compound  symmetry  case  lab value  functional  remark  result
L12-ordered NiPt3  -  -  -  EAM (force field)  -  cell volume per atom 13.9 Å³/atom
Zn4Cd2S3Se3  P3m1  (10-10) plane strained biaxially by +0.5%  -  PET-OMAD-S (machine-learned potential)  -  frequency of the lowest Γ-point optical mode (negative values denote imaginary frequencies) 28.15 1/cm
CuHg2InTe4 (copper mercury indium telluride)  Cm  -  -  DFT (PBEsol)  -  cell volume per atom 31.9 Å³/atom
ordered Zr0.5Hf1.5AlC  P3m1  keeping the ZrNb3Al2C2 lattice  -  vdW-DF2  -  near-Fermi-level density of states (DOS, window half-width ≈ 0.2 eV) 0.374 states/eV per atom
Y5B  C2/m  -  -  HSE06 hybrid DFT  doubtful: it relaxed to a cell whose proportions differ from the given one's by over 8%  calculated band-gap energy 0.00 eV
CdHfN2 (cadmium hafnium nitride)  R-3m  -  -  DFT (PBEsol)  -  formation energy from the elements -0.82 eV/atom
BaAgGe (barium silver germanide)  P4/nmm  -  -  DFT (PBEsol)  -  room-temperature resistivity 83.2 μΩ cm
PNO2F6  Cmmm  under 1 GPa  -  PBEsol+D3  doubtful: it relaxed to a cell whose proportions differ from the given one's by over 8%  cell volume per atom 10.6 Å³/atom
NbGe (niobium germanide)  P213  -  -  DFT (PBEsol)  -  near-Fermi-level density of states (DOS, window half-width ≈ 0.2 eV) 0.483 states/eV per atom
Hf2ZrS6 (hafnium zirconium sulfide)  Cm  -  -  DSH  -  calculated band-gap energy 1.97 eV
intermetallic Sc3Sn  P63/mmc  keeping the Ti3Sn lattice  -  r2SCAN meta-GGA  -  mean distance to the closest neighbouring atom 2.898 Å; Sc-site bond length averaged over the 12 nearest neighbours 2.935 Å
Cu2InGaSe4  I-42m  -  -  MACE-MPA-0+D3(BJ) (machine-learned potential)  -  cell volume per atom 23.0 Å³/atom
Ag2TeI4  I4/m  -  -  HSE06 hybrid DFT  -  calculated minimum direct band gap 2.405 eV
Rb2Ca2SbBi  P4mm  -  -  HISS+SOC  -  electron effective mass 0.20 m_0
AlGa2PAs2  Cm  -  -  r2SCAN meta-GGA  -  calculated band-gap energy 1.78 eV
intermetallic Mg3Sc4Zr  P4/mmm  -  -  DFT (PBEsol)  -  bulk modulus B 55 GPa
Al3B3P4As2  P3m1  -  -  r²SCAN-L  -  cell volume per atom 16.7 Å³/atom
ZrCuAl2  P4/mmm  -  -  DFT-LDA  -  near-Fermi-level density of states (DOS, window half-width ≈ 0.2 eV) 0.379 states/eV per atom; average electron speed at the Fermi level 5.572 10⁵ m/s
intermetallic Au3Ag2In  P-6m2  -  -  HSE12s  -  cell volume per atom 18.6 Å³/atom
CaBi2S2O2  Cm  -  -  DFT (PBEsol)  doubtful  mean high-frequency relative permittivity 6.992; directionally averaged long-wavelength refractive index 2.644
Zn7S4TeSe2  Cm  -  -  HSE06 hybrid DFT  -  calculated band-gap energy 1.93 eV
MgZnO2  P63mc  at 3 GPa  MgZnO2 (alloy, P63mc): band gap = 4.5 eV (film)  HSE06 hybrid DFT  -  calculated minimum direct band gap 3.373 eV
ordered Cd0.5Mg0.25Zn0.25S0.5Se0.5  Pm  -  -  r²SCAN+D3(BJ)  -  cell volume per atom 24.4 Å³/atom
intermetallic WMoIrCu  Pmmm  -  -  HSE06 hybrid DFT  without LO-TO splitting  highest phonon wavenumber at q = 0 (without LO–TO splitting) 241 1/cm
RbTlIn2Cl4 (rubidium thallium indium chloride)  P2/m  (010) plane strained biaxially by +2.4%  -  PET-OMAD-S (machine-learned potential)  -  strain energy 2.932 meV/atom; mean biaxial stress (tension positive) 0.599 GPa
Y2ScInN4  P4/mmm  -  -  BEEF-vdW  -  frequency of the lowest Γ-point optical mode (negative values denote imaginary frequencies) -171.8 1/cm
intermetallic MoRu  Pmma  -  -  DFT-LDA  -  near-Fermi-level density of states (DOS, window half-width ≈ 0.2 eV) 1.187 states/eV per atom; average electron speed at the Fermi level 3.874 10⁵ m/s
ordered Ba0.5Sr0.5Al2S2Se2  C222  -  -  DFT-LDA  -  cell volume per atom 24.7 Å³/atom
Ba3AlO (barium aluminum oxide)  Pm-3m  keeping the Ca3AlO lattice  -  HSE06 hybrid DFT  -  calculated band-gap energy 0.00 eV
Cs2PoI6  I4/m  +1.5% biaxial strain in the (001) plane  -  PET-MAD-S 1.6 (machine-learned potential)  -  strain energy 1.299 meV/atom; mean biaxial stress (tension positive) 0.260 GPa
AuCl  Cmme  -  -  rVV10  without LO-TO splitting  highest phonon wavenumber at q = 0 (without LO–TO splitting) 297 1/cm
CaLaMg4As4  C2/m  -  -  PET-MAD-S 1.6 (machine-learned potential)  -  isotropic shear modulus μ (Hill approximation) 36.42 GPa; Young's modulus E in the Hill approximation 89.75 GPa; maximum phonon frequency at Γ (simulation cell) 313.3 1/cm; formation energy referenced to the P-3m1 phases of CaMg2As2 and LaMg2As2 -9.850 meV/atom; Poisson's ratio (Voigt–Reuss–Hill average) 0.232; longitudinal wave velocity of the polycrystalline aggregate 5.106 km s⁻¹